Relaxed structures from a DFT study of Ir on W's site in WS2 (P63/mmc)

They can include metastable forms and reference structures, such as a clean host or a free molecule. Learned potentials proposed many of the starting structures, and made any amorphous part.

A periodic cell (IrS36W17, atomic moments summing to 0.8 μB), relaxed in r2SCAN+rVV10:
54
Lattice="9.5115 0 0 4.7557 8.2372 0 0 0 12.4942" pbc="T T T"
S 4.715 0.923 1.544
S 7.916 6.424 1.547
S 11.046 6.424 1.543
S 7.801 0.882 1.566
S 1.598 0.98 1.573
S 3.214 3.727 1.55
S 6.357 3.677 1.581
S 9.55 3.654 1.609
S 4.745 6.478 1.576
W 6.264 1.806 3.144
W 3.219 1.919 3.109
W 4.766 4.624 3.127
W 7.935 4.61 3.127
W 11.171 4.633 3.119
W 9.467 7.334 3.125
W 12.591 7.327 3.14
W 6.35 7.363 3.113
Ir 9.158 1.733 3.206
S 1.527 1.016 4.593
S 9.537 3.645 4.63
S 4.681 0.921 4.71
S 3.206 3.719 4.689
S 6.353 3.689 4.684
S 7.903 6.431 4.697
S 11.036 6.408 4.714
S 4.758 6.475 4.677
S 7.754 0.848 4.766
S 3.17 1.829 7.818
S 6.34 1.829 7.82
S 9.511 1.827 7.816
S 4.759 4.575 7.817
S 7.929 4.574 7.816
S 11.098 4.572 7.818
S 6.343 7.321 7.816
S 9.511 7.319 7.819
S 12.682 7.317 7.819
W 1.59 0.917 9.378
W 4.759 0.917 9.378
W 7.931 0.916 9.377
W 3.177 3.663 9.377
W 6.348 3.664 9.377
W 9.517 3.661 9.377
W 4.763 6.409 9.377
W 7.931 6.407 9.378
W 11.102 6.406 9.378
S 3.17 1.828 10.937
S 6.341 1.827 10.937
S 9.511 1.826 10.937
S 4.76 4.574 10.937
S 7.929 4.572 10.938
S 11.098 4.571 10.937
S 6.343 7.32 10.938
S 9.512 7.318 10.937
S 12.683 7.318 10.936

A periodic cell (IrS36W17, charge +2, net moment 1 μB), relaxed in HSE06:
54
Lattice="9.5115 0 0 4.7557 8.2372 0 0 0 12.4942" pbc="T T T"
S 9.521 3.768 1.548
S 7.945 6.433 1.546
S 1.517 0.918 1.635
S 4.765 0.928 1.57
S 8.026 0.925 1.637
S 3.166 3.642 1.579
S 6.376 3.642 1.578
S 4.767 6.355 1.562
S 11.101 6.435 1.555
W 3.175 1.81 3.126
W 6.352 1.811 3.125
Ir 9.526 2.035 3.124
W 4.767 4.545 3.122
W 7.949 4.632 3.124
W 11.09 4.619 3.123
W 6.342 7.235 3.122
W 12.7 7.246 3.119
W 9.517 7.345 3.123
S 1.518 0.916 4.616
S 8.026 0.921 4.609
S 4.766 0.927 4.679
S 3.165 3.645 4.667
S 6.376 3.643 4.669
S 9.522 3.767 4.697
S 4.766 6.353 4.681
S 7.944 6.433 4.701
S 11.103 6.436 4.689
S 3.183 1.831 7.823
S 6.354 1.831 7.823
S 9.524 1.835 7.824
S 4.768 4.579 7.824
S 7.94 4.581 7.824
S 11.109 4.58 7.823
S 6.354 7.326 7.823
S 9.523 7.327 7.824
S 12.696 7.326 7.823
W 1.602 0.924 9.37
W 4.773 0.923 9.371
W 7.945 0.924 9.37
W 3.188 3.668 9.369
W 6.36 3.668 9.368
W 9.529 3.67 9.369
W 4.774 6.416 9.37
W 7.943 6.416 9.37
W 11.114 6.416 9.368
S 3.181 1.833 10.918
S 6.355 1.833 10.917
S 9.524 1.835 10.915
S 4.769 4.578 10.914
S 7.938 4.581 10.915
S 11.11 4.582 10.915
S 6.353 7.327 10.917
S 9.525 7.325 10.916
S 12.694 7.326 10.915

A periodic cell (IrS36W17, net moment 1 μB), relaxed in HSE06:
54
Lattice="9.5115 0 0 4.7557 8.2372 0 0 0 12.4942" pbc="T T T"
S 1.774 0.765 1.423
S 7.846 0.893 1.504
S 4.774 0.884 1.564
S 3.092 3.654 1.622
S 6.336 3.682 1.619
S 7.987 6.321 1.58
S 4.747 6.363 1.56
S 11.082 6.354 1.599
S 9.472 3.544 1.779
Ir 9.64 1.404 2.866
W 3.159 1.764 3.101
W 6.288 1.846 3.118
W 4.717 4.557 3.138
W 6.405 7.272 3.07
W 9.524 7.3 3.14
W 12.663 7.335 3.09
W 7.888 4.601 3.24
W 11.03 4.587 3.228
S 7.992 1.021 4.547
S 1.597 0.87 4.592
S 4.755 6.427 4.637
S 4.752 0.899 4.672
S 3.127 3.62 4.689
S 6.287 3.652 4.713
S 7.92 6.458 4.714
S 11.138 6.47 4.694
S 9.479 3.915 4.889
S 3.166 1.823 7.821
S 6.339 1.823 7.821
S 9.509 1.823 7.822
S 4.75 4.571 7.82
S 7.919 4.57 7.822
S 11.094 4.571 7.82
S 6.336 7.316 7.822
S 9.509 7.315 7.821
S 12.679 7.318 7.821
W 1.586 0.913 9.371
W 4.757 0.912 9.368
W 7.928 0.914 9.371
W 3.17 3.659 9.369
W 6.34 3.659 9.37
W 9.512 3.659 9.366
W 4.755 6.404 9.369
W 7.927 6.402 9.368
W 11.098 6.404 9.369
S 3.17 1.826 10.915
S 6.336 1.825 10.916
S 9.509 1.826 10.919
S 4.75 4.569 10.917
S 7.924 4.567 10.917
S 11.091 4.569 10.917
S 6.338 7.31 10.914
S 9.508 7.313 10.916
S 12.678 7.314 10.917

A periodic cell (IrS36W17, charge -1), relaxed in HSE06:
54
Lattice="9.5115 0 0 4.7557 8.2372 0 0 0 12.4942" pbc="T T T"
S 1.825 0.739 1.393
S 7.87 0.942 1.537
S 4.8 0.884 1.558
S 3.068 3.65 1.624
S 6.286 3.707 1.608
S 8.006 6.294 1.583
S 4.737 6.382 1.571
S 11.098 6.359 1.606
S 9.452 3.499 1.817
Ir 9.712 1.336 2.886
W 3.167 1.742 3.093
W 6.265 1.903 3.125
W 4.691 4.567 3.14
W 6.439 7.267 3.065
W 9.538 7.293 3.141
W 12.66 7.362 3.102
W 7.833 4.574 3.239
W 11.009 4.585 3.227
S 8.029 1.092 4.52
S 1.64 0.833 4.61
S 4.757 6.444 4.632
S 4.763 0.898 4.678
S 3.103 3.61 4.679
S 6.232 3.679 4.727
S 7.931 6.438 4.711
S 11.142 6.467 4.698
S 9.454 3.877 4.878
S 3.165 1.824 7.819
S 6.338 1.826 7.818
S 9.508 1.824 7.818
S 4.747 4.573 7.817
S 7.919 4.57 7.817
S 11.092 4.572 7.816
S 6.335 7.316 7.82
S 9.508 7.317 7.818
S 12.677 7.32 7.818
W 1.585 0.913 9.369
W 4.757 0.914 9.367
W 7.927 0.915 9.368
W 3.167 3.661 9.366
W 6.338 3.661 9.367
W 9.511 3.66 9.363
W 4.753 6.405 9.367
W 7.926 6.402 9.365
W 11.097 6.404 9.367
S 3.169 1.827 10.913
S 6.336 1.827 10.915
S 9.508 1.827 10.918
S 4.747 4.571 10.916
S 7.923 4.568 10.915
S 11.088 4.57 10.916
S 6.337 7.31 10.912
S 9.507 7.314 10.914
S 12.676 7.317 10.916

A periodic cell (IrS36W17, charge -2, net moment 1 μB), relaxed in HSE06:
54
Lattice="9.5115 0 0 4.7557 8.2372 0 0 0 12.4942" pbc="T T T"
S 1.804 0.778 1.426
S 4.78 0.864 1.532
S 7.795 0.9 1.499
S 3.113 3.662 1.619
S 6.32 3.708 1.608
S 7.998 6.296 1.586
S 11.076 6.338 1.589
S 4.749 6.39 1.57
S 9.488 3.448 1.85
Ir 9.598 1.233 2.878
W 3.232 1.786 3.097
W 6.231 1.88 3.11
W 4.722 4.582 3.138
W 6.441 7.281 3.073
W 9.531 7.287 3.14
W 12.624 7.334 3.091
W 7.87 4.571 3.237
W 11.061 4.597 3.227
S 7.965 1.043 4.524
S 1.635 0.893 4.586
S 4.758 6.453 4.634
S 4.762 0.883 4.699
S 3.154 3.624 4.682
S 6.265 3.675 4.713
S 7.93 6.437 4.711
S 11.131 6.457 4.711
S 9.482 3.835 4.871
S 3.17 1.822 7.815
S 6.342 1.823 7.815
S 9.512 1.82 7.813
S 4.753 4.571 7.813
S 7.925 4.566 7.811
S 11.096 4.567 7.809
S 6.339 7.314 7.816
S 9.512 7.314 7.813
S 12.682 7.317 7.814
W 1.589 0.91 9.367
W 4.761 0.911 9.364
W 7.931 0.912 9.366
W 3.172 3.658 9.363
W 6.344 3.658 9.364
W 9.516 3.656 9.36
W 4.758 6.402 9.364
W 7.93 6.399 9.362
W 11.101 6.399 9.363
S 3.172 1.824 10.912
S 6.341 1.824 10.913
S 9.512 1.823 10.917
S 4.753 4.568 10.914
S 7.928 4.565 10.913
S 11.093 4.566 10.914
S 6.343 7.309 10.913
S 9.512 7.31 10.911
S 12.68 7.313 10.914

A periodic cell (IrS36W17, charge -3), relaxed in HSE06:
54
Lattice="9.5115 0 0 4.7557 8.2372 0 0 0 12.4942" pbc="T T T"
S 1.782 0.877 1.475
S 4.764 0.897 1.515
S 7.742 0.903 1.476
S 3.152 3.729 1.619
S 6.349 3.747 1.614
S 4.763 6.441 1.575
S 7.985 6.35 1.594
S 11.055 6.354 1.59
S 9.509 3.456 1.887
Ir 9.513 1.209 2.893
W 3.292 1.881 3.109
W 6.21 1.901 3.108
W 4.748 4.637 3.145
W 6.44 7.347 3.09
W 9.52 7.328 3.148
W 12.594 7.348 3.092
W 7.897 4.622 3.242
W 11.105 4.63 3.236
S 7.91 1.038 4.545
S 1.616 1.011 4.558
S 4.761 6.503 4.647
S 4.764 0.919 4.729
S 3.198 3.698 4.703
S 6.295 3.71 4.711
S 7.923 6.487 4.723
S 11.118 6.483 4.724
S 9.502 3.855 4.875
S 3.17 1.844 7.821
S 6.343 1.843 7.82
S 9.511 1.84 7.815
S 4.756 4.594 7.816
S 7.925 4.587 7.815
S 11.097 4.586 7.809
S 6.339 7.336 7.821
S 9.514 7.335 7.817
S 12.683 7.335 7.817
W 1.588 0.931 9.373
W 4.764 0.932 9.371
W 7.931 0.931 9.373
W 3.17 3.683 9.37
W 6.345 3.676 9.371
W 9.517 3.676 9.365
W 4.759 6.424 9.372
W 7.93 6.421 9.368
W 11.1 6.415 9.368
S 3.172 1.847 10.92
S 6.343 1.845 10.924
S 9.512 1.842 10.925
S 4.756 4.59 10.923
S 7.928 4.585 10.921
S 11.091 4.587 10.925
S 6.344 7.333 10.922
S 9.513 7.329 10.919
S 12.679 7.332 10.924

A periodic cell (IrS36W17, charge +3), relaxed in HSE06:
54
Lattice="9.5115 0 0 4.7557 8.2372 0 0 0 12.4942" pbc="T T T"
S 7.94 6.418 1.545
S 1.538 0.906 1.622
S 4.754 0.916 1.571
S 7.988 0.923 1.628
S 3.16 3.642 1.58
S 6.355 3.642 1.579
S 9.505 3.724 1.57
S 4.757 6.379 1.568
S 11.088 6.418 1.557
W 3.171 1.806 3.129
W 6.328 1.811 3.129
Ir 9.523 1.953 3.13
W 4.753 4.557 3.123
W 7.921 4.622 3.126
W 11.086 4.606 3.124
W 6.354 7.245 3.122
W 9.507 7.329 3.125
W 12.671 7.261 3.117
S 1.543 0.902 4.638
S 7.986 0.916 4.623
S 4.754 0.916 4.684
S 3.159 3.649 4.669
S 6.354 3.646 4.673
S 9.507 3.723 4.679
S 4.753 6.376 4.676
S 7.936 6.421 4.705
S 11.091 6.421 4.688
S 3.171 1.824 7.829
S 6.339 1.823 7.828
S 9.511 1.828 7.829
S 4.755 4.575 7.828
S 7.928 4.574 7.827
S 11.094 4.572 7.826
S 6.341 7.319 7.827
S 9.508 7.32 7.828
S 12.682 7.32 7.826
W 1.59 0.917 9.37
W 4.76 0.916 9.374
W 7.932 0.919 9.37
W 3.176 3.664 9.368
W 6.348 3.663 9.367
W 9.516 3.665 9.368
W 4.76 6.413 9.371
W 7.931 6.411 9.371
W 11.101 6.41 9.367
S 3.166 1.827 10.914
S 6.341 1.829 10.912
S 9.51 1.829 10.911
S 4.755 4.574 10.909
S 7.923 4.576 10.911
S 11.096 4.577 10.91
S 6.34 7.323 10.913
S 9.511 7.317 10.912
S 12.677 7.322 10.91

A periodic cell (IrS36W17, charge -1, net moment 2 μB), relaxed in HSE06:
54
Lattice="9.5115 0 0 4.7557 8.2372 0 0 0 12.4942" pbc="T T T"
S 1.75 0.819 1.464
S 7.767 0.846 1.46
S 4.756 0.872 1.547
S 3.134 3.674 1.621
S 6.364 3.686 1.62
S 7.973 6.329 1.588
S 11.055 6.332 1.589
S 4.76 6.38 1.564
S 9.499 3.501 1.814
Ir 9.513 1.313 2.861
W 3.221 1.814 3.107
W 6.272 1.827 3.104
W 4.746 4.576 3.139
W 6.404 7.3 3.083
W 9.512 7.297 3.143
W 12.626 7.31 3.082
W 7.915 4.6 3.239
W 11.079 4.598 3.234
S 1.586 0.945 4.569
S 7.936 0.972 4.555
S 4.756 6.442 4.638
S 4.757 0.892 4.688
S 3.178 3.642 4.695
S 6.314 3.646 4.701
S 7.914 6.462 4.717
S 11.122 6.463 4.708
S 9.503 3.874 4.879
S 3.168 1.825 7.82
S 6.341 1.825 7.82
S 9.51 1.824 7.82
S 4.754 4.574 7.819
S 7.923 4.571 7.818
S 11.096 4.571 7.817
S 6.338 7.319 7.82
S 9.511 7.317 7.819
S 12.682 7.319 7.82
W 1.588 0.915 9.371
W 4.759 0.914 9.368
W 7.93 0.915 9.371
W 3.173 3.661 9.368
W 6.344 3.661 9.368
W 9.515 3.66 9.365
W 4.759 6.406 9.368
W 7.929 6.404 9.367
W 11.1 6.404 9.367
S 3.171 1.828 10.915
S 6.338 1.827 10.916
S 9.511 1.827 10.92
S 4.754 4.571 10.918
S 7.927 4.569 10.917
S 11.093 4.57 10.917
S 6.341 7.314 10.916
S 9.51 7.314 10.915
S 12.68 7.314 10.916

A periodic cell (IrS36W17, charge +1, net moment 2 μB), relaxed in HSE06:
54
Lattice="9.5115 0 0 4.7557 8.2372 0 0 0 12.4942" pbc="T T T"
S 7.95 6.428 1.548
S 4.761 0.915 1.558
S 7.931 0.89 1.592
S 3.2 3.669 1.575
S 6.386 3.654 1.578
S 9.542 3.709 1.586
S 4.775 6.389 1.571
S 11.097 6.423 1.554
S 1.516 0.958 1.653
W 3.219 1.842 3.123
W 6.333 1.807 3.123
Ir 9.398 1.921 3.122
W 4.789 4.562 3.123
W 7.956 4.625 3.123
W 11.149 4.622 3.123
W 6.366 7.269 3.123
W 9.515 7.332 3.123
W 12.681 7.263 3.122
S 1.517 0.957 4.595
S 4.761 0.914 4.688
S 7.931 0.889 4.654
S 3.2 3.669 4.67
S 6.387 3.653 4.668
S 9.542 3.708 4.66
S 4.775 6.389 4.674
S 7.95 6.428 4.698
S 11.098 6.422 4.691
S 3.184 1.835 7.822
S 6.356 1.835 7.822
S 9.526 1.837 7.823
S 4.771 4.581 7.823
S 7.942 4.582 7.823
S 11.112 4.582 7.823
S 6.356 7.329 7.822
S 9.526 7.329 7.824
S 12.697 7.328 7.823
W 1.604 0.926 9.37
W 4.775 0.926 9.37
W 7.946 0.926 9.37
W 3.191 3.671 9.37
W 6.361 3.671 9.37
W 9.531 3.671 9.37
W 4.776 6.417 9.37
W 7.946 6.418 9.37
W 11.117 6.417 9.37
S 3.184 1.836 10.918
S 6.356 1.836 10.918
S 9.526 1.837 10.917
S 4.772 4.581 10.917
S 7.942 4.582 10.917
S 11.112 4.582 10.917
S 6.356 7.329 10.918
S 9.527 7.328 10.917
S 12.697 7.327 10.917

A periodic cell (IrS36W17, charge +1), relaxed in HSE06 with forces of up to 0.23 eV/Å left:
54
Lattice="9.5115 0 0 4.7557 8.2372 0 0 0 12.4942" pbc="T T T"
S 9.52 3.819 1.525
S 4.767 6.305 1.548
S 7.932 6.448 1.546
S 4.764 0.93 1.573
S 3.155 3.634 1.583
S 6.387 3.63 1.583
S 11.112 6.452 1.56
S 1.473 0.917 1.657
S 8.076 0.925 1.663
W 3.163 1.802 3.123
W 6.365 1.804 3.123
Ir 9.535 2.132 3.122
W 4.767 4.52 3.123
W 7.96 4.648 3.123
W 11.077 4.628 3.122
W 6.297 7.198 3.123
W 12.745 7.214 3.122
W 9.512 7.353 3.123
S 1.474 0.917 4.59
S 8.076 0.924 4.582
S 4.765 0.93 4.673
S 3.154 3.634 4.663
S 6.388 3.629 4.663
S 9.52 3.819 4.72
S 4.766 6.304 4.696
S 7.933 6.448 4.7
S 11.114 6.452 4.685
S 3.181 1.831 7.821
S 6.355 1.83 7.822
S 9.524 1.835 7.824
S 4.768 4.574 7.824
S 7.937 4.579 7.824
S 11.11 4.58 7.823
S 6.352 7.326 7.823
S 9.524 7.326 7.823
S 12.696 7.324 7.822
W 1.601 0.923 9.371
W 4.773 0.922 9.37
W 7.944 0.922 9.37
W 3.188 3.665 9.37
W 6.358 3.664 9.37
W 9.528 3.669 9.37
W 4.774 6.412 9.37
W 7.943 6.415 9.37
W 11.115 6.415 9.37
S 3.182 1.831 10.919
S 6.355 1.83 10.919
S 9.524 1.835 10.917
S 4.768 4.574 10.917
S 7.937 4.58 10.915
S 11.11 4.58 10.916
S 6.352 7.325 10.918
S 9.525 7.325 10.917
S 12.696 7.324 10.918

A periodic cell (IrS36W17, net moment 3 μB), relaxed in HSE06 with forces of up to 0.21 eV/Å left:
54
Lattice="9.5115 0 0 4.7557 8.2372 0 0 0 12.4942" pbc="T T T"
S 1.679 0.869 1.547
S 7.84 0.89 1.548
S 4.756 0.879 1.555
S 3.162 3.665 1.589
S 6.334 3.673 1.585
S 4.76 6.413 1.58
S 7.949 6.381 1.56
S 11.08 6.375 1.57
S 9.498 3.575 1.678
Ir 9.511 1.48 3.05
W 3.22 1.826 3.123
W 6.275 1.836 3.121
W 4.747 4.581 3.13
W 6.392 7.303 3.116
W 9.511 7.293 3.131
W 12.64 7.312 3.117
W 7.89 4.599 3.155
W 11.103 4.588 3.153
S 7.882 0.926 4.646
S 1.64 0.903 4.658
S 4.757 0.884 4.693
S 3.173 3.659 4.681
S 6.322 3.663 4.685
S 9.498 3.675 4.686
S 4.757 6.427 4.663
S 7.935 6.414 4.707
S 11.097 6.408 4.694
S 3.169 1.823 7.82
S 6.34 1.823 7.82
S 9.51 1.822 7.82
S 4.754 4.57 7.819
S 7.925 4.567 7.818
S 11.094 4.567 7.818
S 6.339 7.314 7.82
S 9.511 7.314 7.82
S 12.68 7.314 7.82
W 1.588 0.911 9.369
W 4.759 0.911 9.368
W 7.93 0.911 9.369
W 3.173 3.658 9.367
W 6.344 3.658 9.367
W 9.515 3.657 9.367
W 4.759 6.403 9.368
W 7.93 6.401 9.367
W 11.1 6.401 9.367
S 3.17 1.824 10.915
S 6.34 1.823 10.916
S 9.51 1.822 10.916
S 4.754 4.569 10.916
S 7.926 4.567 10.916
S 11.094 4.567 10.916
S 6.341 7.312 10.915
S 9.51 7.312 10.915
S 12.68 7.313 10.916

A periodic cell (IrS36W17, charge +2, net moment 1 μB), relaxed in DD-RSH-CAM:
54
Lattice="9.5115 0 0 4.7557 8.2372 0 0 0 12.4942" pbc="T T T"
S 9.521 3.772 1.548
S 7.946 6.434 1.542
S 1.516 0.917 1.635
S 4.766 0.928 1.568
S 8.029 0.925 1.637
S 3.167 3.642 1.576
S 6.376 3.642 1.575
S 4.768 6.353 1.558
S 11.101 6.436 1.552
W 3.174 1.811 3.126
W 6.352 1.813 3.126
Ir 9.528 2.038 3.125
W 4.767 4.545 3.122
W 7.947 4.634 3.124
W 11.093 4.62 3.123
W 6.34 7.231 3.122
W 12.703 7.243 3.119
W 9.517 7.345 3.123
S 1.518 0.915 4.617
S 8.028 0.921 4.609
S 4.766 0.928 4.681
S 3.166 3.646 4.67
S 6.376 3.643 4.673
S 9.522 3.771 4.698
S 4.766 6.351 4.685
S 7.944 6.435 4.704
S 11.104 6.438 4.691
S 3.182 1.831 7.822
S 6.353 1.83 7.821
S 9.524 1.834 7.822
S 4.768 4.578 7.822
S 7.939 4.58 7.822
S 11.108 4.579 7.821
S 6.353 7.326 7.821
S 9.523 7.326 7.822
S 12.695 7.325 7.82
W 1.602 0.924 9.37
W 4.773 0.923 9.372
W 7.945 0.924 9.37
W 3.188 3.668 9.369
W 6.36 3.667 9.368
W 9.529 3.67 9.369
W 4.774 6.416 9.37
W 7.943 6.416 9.37
W 11.114 6.416 9.368
S 3.18 1.833 10.92
S 6.355 1.833 10.919
S 9.523 1.835 10.917
S 4.768 4.578 10.916
S 7.937 4.581 10.917
S 11.109 4.582 10.916
S 6.353 7.327 10.919
S 9.525 7.324 10.918
S 12.693 7.326 10.917

A periodic cell (IrS36W17, net moment 1 μB), relaxed in DD-RSH-CAM:
54
Lattice="9.5115 0 0 4.7557 8.2372 0 0 0 12.4942" pbc="T T T"
S 1.774 0.766 1.423
S 7.846 0.893 1.5
S 4.775 0.885 1.562
S 3.094 3.655 1.618
S 6.337 3.682 1.615
S 7.987 6.322 1.577
S 4.747 6.363 1.556
S 11.083 6.354 1.597
S 9.472 3.546 1.776
Ir 9.638 1.405 2.864
W 3.16 1.768 3.101
W 6.29 1.847 3.118
W 4.718 4.557 3.139
W 6.403 7.271 3.07
W 9.524 7.3 3.14
W 12.664 7.334 3.09
W 7.889 4.601 3.24
W 11.031 4.586 3.228
S 7.992 1.021 4.55
S 1.598 0.871 4.592
S 4.755 6.427 4.641
S 4.753 0.899 4.674
S 3.129 3.621 4.694
S 6.288 3.652 4.717
S 7.92 6.458 4.717
S 11.139 6.469 4.696
S 9.479 3.914 4.891
S 3.166 1.823 7.819
S 6.338 1.823 7.818
S 9.508 1.823 7.819
S 4.75 4.57 7.818
S 7.919 4.569 7.82
S 11.094 4.571 7.818
S 6.336 7.316 7.82
S 9.509 7.315 7.819
S 12.679 7.318 7.819
W 1.586 0.913 9.371
W 4.757 0.912 9.368
W 7.928 0.914 9.371
W 3.17 3.659 9.369
W 6.34 3.659 9.37
W 9.512 3.659 9.366
W 4.755 6.403 9.369
W 7.927 6.402 9.368
W 11.098 6.403 9.369
S 3.169 1.825 10.917
S 6.336 1.824 10.918
S 9.508 1.825 10.922
S 4.75 4.569 10.92
S 7.923 4.567 10.919
S 11.09 4.568 10.92
S 6.338 7.31 10.917
S 9.508 7.313 10.918
S 12.677 7.313 10.919

A periodic cell (IrS36W17, charge -1), relaxed in DD-RSH-CAM:
54
Lattice="9.5115 0 0 4.7557 8.2372 0 0 0 12.4942" pbc="T T T"
S 1.825 0.74 1.394
S 7.871 0.941 1.533
S 4.801 0.885 1.556
S 3.07 3.651 1.62
S 6.288 3.706 1.606
S 8.005 6.295 1.58
S 4.737 6.382 1.568
S 11.098 6.359 1.604
S 9.452 3.502 1.813
Ir 9.709 1.338 2.885
W 3.167 1.746 3.093
W 6.266 1.901 3.124
W 4.692 4.567 3.14
W 6.438 7.266 3.066
W 9.537 7.294 3.141
W 12.661 7.361 3.102
W 7.835 4.576 3.239
W 11.01 4.584 3.226
S 8.03 1.091 4.524
S 1.641 0.833 4.61
S 4.757 6.444 4.636
S 4.764 0.898 4.68
S 3.104 3.611 4.683
S 6.234 3.679 4.729
S 7.931 6.439 4.713
S 11.142 6.467 4.699
S 9.454 3.876 4.88
S 3.165 1.824 7.816
S 6.337 1.825 7.816
S 9.508 1.823 7.816
S 4.746 4.573 7.815
S 7.918 4.57 7.815
S 11.091 4.572 7.813
S 6.334 7.316 7.818
S 9.508 7.316 7.815
S 12.677 7.32 7.816
W 1.585 0.913 9.37
W 4.756 0.914 9.367
W 7.927 0.915 9.369
W 3.167 3.661 9.367
W 6.338 3.661 9.367
W 9.511 3.66 9.364
W 4.753 6.405 9.367
W 7.926 6.402 9.365
W 11.097 6.404 9.367
S 3.168 1.827 10.916
S 6.336 1.827 10.917
S 9.508 1.826 10.921
S 4.747 4.571 10.919
S 7.923 4.567 10.918
S 11.088 4.569 10.919
S 6.337 7.31 10.915
S 9.507 7.314 10.917
S 12.676 7.316 10.919

A periodic cell (IrS36W17, charge -2, net moment 1 μB), relaxed in DD-RSH-CAM:
54
Lattice="9.5115 0 0 4.7557 8.2372 0 0 0 12.4942" pbc="T T T"
S 1.803 0.778 1.426
S 4.781 0.865 1.53
S 7.797 0.9 1.496
S 3.113 3.662 1.615
S 6.321 3.707 1.606
S 7.997 6.298 1.583
S 11.077 6.339 1.586
S 4.749 6.39 1.567
S 9.488 3.453 1.843
Ir 9.597 1.24 2.879
W 3.232 1.787 3.097
W 6.232 1.878 3.11
W 4.722 4.581 3.137
W 6.439 7.281 3.074
W 9.53 7.288 3.14
W 12.626 7.333 3.091
W 7.872 4.573 3.237
W 11.06 4.596 3.226
S 7.966 1.043 4.528
S 1.635 0.893 4.588
S 4.758 6.452 4.637
S 4.762 0.883 4.701
S 3.153 3.624 4.685
S 6.267 3.674 4.715
S 7.93 6.438 4.713
S 11.132 6.457 4.712
S 9.482 3.834 4.872
S 3.169 1.821 7.812
S 6.342 1.822 7.812
S 9.512 1.82 7.811
S 4.753 4.571 7.81
S 7.925 4.566 7.809
S 11.095 4.567 7.807
S 6.338 7.314 7.814
S 9.512 7.313 7.811
S 12.682 7.316 7.811
W 1.589 0.91 9.367
W 4.761 0.911 9.364
W 7.931 0.912 9.367
W 3.172 3.658 9.364
W 6.344 3.658 9.365
W 9.515 3.656 9.36
W 4.758 6.402 9.365
W 7.93 6.399 9.362
W 11.101 6.399 9.363
S 3.172 1.824 10.915
S 6.34 1.824 10.916
S 9.512 1.822 10.92
S 4.753 4.568 10.917
S 7.928 4.564 10.916
S 11.093 4.566 10.918
S 6.342 7.309 10.916
S 9.511 7.309 10.914
S 12.679 7.312 10.917

A periodic cell (IrS36W17, charge -3), relaxed in DD-RSH-CAM:
54
Lattice="9.5115 0 0 4.7557 8.2372 0 0 0 12.4942" pbc="T T T"
S 1.78 0.877 1.474
S 4.765 0.897 1.513
S 7.745 0.903 1.475
S 3.151 3.728 1.616
S 6.35 3.746 1.611
S 4.764 6.441 1.572
S 7.984 6.352 1.591
S 11.056 6.356 1.587
S 9.51 3.463 1.879
Ir 9.513 1.22 2.895
W 3.291 1.879 3.109
W 6.212 1.899 3.108
W 4.748 4.636 3.144
W 6.438 7.346 3.091
W 9.521 7.328 3.148
W 12.596 7.348 3.092
W 7.898 4.624 3.241
W 11.104 4.632 3.234
S 7.91 1.038 4.549
S 1.616 1.009 4.561
S 4.765 0.918 4.73
S 3.196 3.697 4.705
S 6.297 3.709 4.712
S 4.762 6.502 4.65
S 7.924 6.488 4.724
S 11.119 6.483 4.725
S 9.502 3.855 4.876
S 3.17 1.843 7.819
S 6.343 1.842 7.818
S 9.51 1.839 7.812
S 4.756 4.595 7.814
S 7.924 4.586 7.813
S 11.096 4.585 7.806
S 6.338 7.336 7.819
S 9.514 7.335 7.815
S 12.682 7.334 7.814
W 1.587 0.931 9.373
W 4.764 0.931 9.372
W 7.931 0.93 9.373
W 3.17 3.683 9.37
W 6.344 3.676 9.372
W 9.517 3.675 9.366
W 4.759 6.424 9.373
W 7.93 6.42 9.368
W 11.1 6.413 9.368
S 3.172 1.847 10.923
S 6.344 1.845 10.927
S 9.511 1.841 10.928
S 4.756 4.59 10.927
S 7.927 4.585 10.924
S 11.091 4.586 10.929
S 6.344 7.333 10.925
S 9.513 7.328 10.922
S 12.678 7.331 10.927

A periodic cell (IrS36W17, charge +3), relaxed in DD-RSH-CAM:
54
Lattice="9.5115 0 0 4.7557 8.2372 0 0 0 12.4942" pbc="T T T"
S 7.94 6.419 1.542
S 1.539 0.906 1.621
S 4.754 0.916 1.57
S 7.99 0.923 1.627
S 3.162 3.642 1.576
S 6.355 3.643 1.574
S 9.506 3.727 1.569
S 4.758 6.377 1.564
S 11.088 6.418 1.554
W 3.17 1.809 3.129
W 6.328 1.813 3.129
Ir 9.524 1.954 3.13
W 4.754 4.556 3.123
W 7.918 4.622 3.126
W 11.088 4.605 3.124
W 6.352 7.243 3.122
W 9.507 7.329 3.125
W 12.673 7.26 3.117
S 1.543 0.902 4.639
S 7.987 0.916 4.624
S 4.754 0.917 4.686
S 6.354 3.646 4.677
S 3.16 3.65 4.673
S 9.507 3.725 4.681
S 4.753 6.375 4.681
S 7.937 6.422 4.709
S 11.091 6.422 4.691
S 3.17 1.824 7.827
S 6.339 1.823 7.826
S 9.51 1.827 7.827
S 4.754 4.574 7.826
S 7.928 4.574 7.825
S 11.093 4.572 7.824
S 6.341 7.318 7.824
S 9.508 7.32 7.826
S 12.682 7.319 7.823
W 1.59 0.917 9.371
W 4.76 0.916 9.374
W 7.932 0.919 9.37
W 3.175 3.664 9.368
W 6.348 3.663 9.367
W 9.516 3.665 9.368
W 4.76 6.413 9.371
W 7.931 6.411 9.371
W 11.101 6.41 9.367
S 3.166 1.827 10.916
S 6.341 1.828 10.915
S 9.51 1.829 10.913
S 4.755 4.574 10.911
S 7.923 4.575 10.914
S 11.095 4.577 10.913
S 6.339 7.322 10.915
S 9.511 7.317 10.915
S 12.677 7.321 10.912
